First-principles data

Calculations on Fe2MoAl (Fm-3m, cubic) with DFT (r2SCAN) yield a D_calc of 7.52 g/cm3, a formation energy ΔEcp relative to the most competing phases of 99 meV atom⁻¹, a cohesive energy (E_coh) of 4.75 eV per atom and a DOS at EF of 0.54 per eV per atom. Calculations on Ba2GeSe4 (P2_1/m, monoclinic) with r2SCAN+rVV10 yield a volume of 30.7 Å3/atom. In the lab, Ba2GeSe4 (P21/m) shows a volume of 30.72 Å³/atom (diffraction). Calculations on the (100) wurtzite-derived zinc antimony nitride surface (Cmc2_1, orthorhombic) with DFT (r2SCAN) yield an ionisation energy of 5.79 eV. With DFT (r2SCAN), we obtain for the (110) Cu2GaTe3 surface (Cc, monoclinic) a specific surface energy of 0.41 J m-2. Calculations on CeMgCu2 (P6_3/mmc, hexagonal) with DFT (r2SCAN) yield a D_calc of 6.13 g/cm3, a formation energy ΔEcp relative to the most competing phases of 22 meV atom⁻¹, a cohesive energy (E_coh) of 3.48 eV per atom and a DOS at EF of 1.03 per eV per atom. With DFT (r2SCAN), we obtain for TiNb4Mo3 (Im-3m, cubic) a shear modulus of 32 GPa and a Young's modulus of 91 GPa. Calculations on MgZnSnO4 (P4122) with r2SCAN+rVV10 yield a shear modulus of 75 GPa and a Young's modulus of 194 GPa. Calculations on calcio-olivine (C2S) with DD-RSH-CAM yield a calculated band gap of 8.17 eV. With DFT (LDA), we obtain for YPd2P2 (I4/mmm) a shear modulus of 62 GPa and a Young's modulus of 165 GPa. With r2SCAN+rVV10, we obtain for Ag2Se (Pnma) a D_calc of 8.18 g/cm3, a formation energy ΔEcp relative to the most competing phases of 12 meV atom⁻¹ and a cohesive energy (E_coh) of 3.13 eV per atom. Experiment gives Ag2Se (P212121) a cohesive energy of 2.91 eV per atom (heats of formation). Experiment gives Ag2Se (naumannite, P212121) a density of 8.24 g/cm³ (calculated from X-ray cell). Calculations on Cu2GeTeSe2 (Imm2, orthorhombic) with r2SCAN+rVV10 yield a net magnetization of 0.00 μB/atom. Calculations on the (10-12) Zr2TiN3 surface (P-3m1, trigonal) with DFT (r2SCAN) (remark: on (10−12), with the saddle 0.05 eV below the gas) yield a r2SCAN NH3(g) dissociative chemisorption barrier of 0.00 eV. Calculations on Na3ZnF6 (P2_1/c, monoclinic) with r2SCAN+rVV10 (remark: the magnetic order is undecided) yield a net magnetization of 0.10 μB/atom. Calculations on PrNi2Ge2 (I4/mmm, tetragonal) with DFT (r2SCAN) yield a volume of 16.9 Å3/atom. Measurements on it find a volume of 16.77 Å³/atom (diffraction). Calculations on Sr4CuZnW2O12 (P4/m) with DFT (r2SCAN) yield a net magnetization of 0.00 μB/atom. Calculations on YPS4 (P-1) with rev-vdW-DF2 yield a volume of 23.4 Å3/atom. As measured, YPS4 (I41/acd) has a volume of 22.47 Å³/atom (diffraction).